Calculated properties

Calculations on AgH4WNTe4 (I-4) with rev-vdW-DF2 yield an E_onset (α = 10 μm⁻¹) of 0.883 eV, a 589 nm reflectivity of 37.83 %, a n(589 nm) of 2.968, an optical constant k at λ = 589 nm of 1.831, a n(193 nm) of 1.765 and an optical constant k at λ = 193 nm of 1.782.
With rigid-ion Morse (force field), we obtain for BaSr2Ti3O9 (P-3m1) (ε_[11-20] = +2.4%, uniaxial) a strain energy Es of 5.153 meV/atom and a longitudinal stress in uniaxial tension (+) or compression (−) of 5.506 GPa.
Calculations on Mg7S5Se2 (R-3m) with r²SCAN yield a formation enthalpy of -1.61 eV/atom.
Calculations on GeFe2O4 (Fd-3m) (under biaxial strain of -2% in the (111) plane) with PBEsol yield a volume of 10.2 Å3/atom. When unstrained GeFe2O4 (Fd-3m) is measured, the volume is 10.63 Å³/atom (diffraction).